Simulation summary

Formula	Space group	System	Theory	Remark	Atomic volume [Å³/atom]	observed
Ta$_{4}$CN$_{3}$	Cmmm	-	SevenNet-0 (machine-learned potential)	-	11	-
eta2-AlCu	C2/m	+3% isotropic strain within the (001) plane	DFT (PBEsol)	-	14	unstrained AlCu (C2/m): volume 14.03 Å³/atom (diffraction)
Rb$_{2}$FeNiF$_{6}$	R3m	-	PBE+U	-	16	-
CoPtGeSi	Pm	+0.75% isotropic strain within the (001) plane	DFT (PBE)	-	14	-
ordered Ga$_{0.5}$Al$_{1.5}$O$_{3}$	R32	-	MACE-MPA-0+D3(BJ) (machine-learned potential)	-	9	-
ordered Hf$_{0.4}$Zr$_{0.4}$Ti$_{0.2}$N	R-3m	-	SCAN	-	11	-
Li$_{16}$Nb$_{2}$N$_{8}$O	R-3	-	DFT (PBE)	-	10	-
ZrSSe	P3m1	-	PBE+D3(BJ)	-	23	-
fluorite-type NiSi$_{2}$	-	-	vdW-DF-C09	-	13	volume 13.17 Å³/atom (diffraction)
ZrPtNi2Si4	Pm	-	MACE-MPA-0 (machine-learned potential)	-	15	-
GeSb2SeTe3	Imm2	at 2 GPa	DFT (r2SCAN)	-	30	-
ordered MoS$_{1.5}$Se$_{0.5}$	P3m1	-3% [0001] uniaxial strain	vdW-DF-cx	-	18	-
Ti3TaNb4Ru8	P4mm	at 16 GPa	DFT (r2SCAN)	-	14	-
Nb$_{2}$N$_{2}$O	I4/mmm	at 4.5 GPa	PET-OMAD-S (machine-learned potential)	-	15	-
ordered Sn$_{0.25}$Ge$_{0.5}$Si$_{0.25}$	Cm	-	GFN1-xTB (tight binding)	-	26	-
ordered Sn$_{0.125}$Si$_{0.875}$	P3m1	-	GFN1-xTB (tight binding)	-	23	-
KTiPBr	R3m	-	DFT (LDA)	-	22	-
Ag2GaAlS4	Aem2	-	r²SCAN+rVV10	-	21	-
Dy$_{4}$Fe$_{3}$C$_{5}$	C2/m	-	DFT (PBE)	-	15	-
SiGe	Cm	-	DFT (LDA)	-	21	-
FeMn2Sn2	Pnma	-	DFT (PBE)	-	17	-
EuNd$_{4}$Co$_{10}$As$_{10}$	I4/mmm	-	PBE+U	-	17	-
InGaAlP$_{3}$	P3m1	-	DFT (PBEsol)	-	22	-
Zr$_{3}$Si$_{3}$N$_{8}$	P31c	-	DFT (PBEsol)	-	13	-
PbGeTi2O6	P4/mmm	at 5 GPa	PET-OMAD-S (machine-learned potential)	-	11	-
ZnCl2	C2/m	-	rev-vdW-DF2	-	21	ZnCl2 (P21/c): volume 25.33 Å³/atom (diffraction)
MnFe$_{2}$Pd$_{4}$Ni$_{5}$	Pmm2	+2% isotropic strain within the (001) plane	DFT (PBEsol)	-	12	-
TiBiFe2O6	R3	-	DFT (PBEsol)	not the ground state	11	-
ordered Hf$_{0.5}$Ti$_{0.5}$O$_{2}$	Pmma	100% unlike-species pairs, Pmma ordering	DFT (PBEsol)	-	18	-
ZrNbN$_{2}$	P3m1	-	PET-OMAD-S (machine-learned potential)	-	11	-
LaPt$_{2}$GeSn	Pmm2	+3% [001] uniaxial strain	DFT (PBEsol)	-	21	-
La$_{3}$Ni$_{8}$Sn$_{4}$	P6$_{3}$mc	-	DFT (PBE)	-	18	-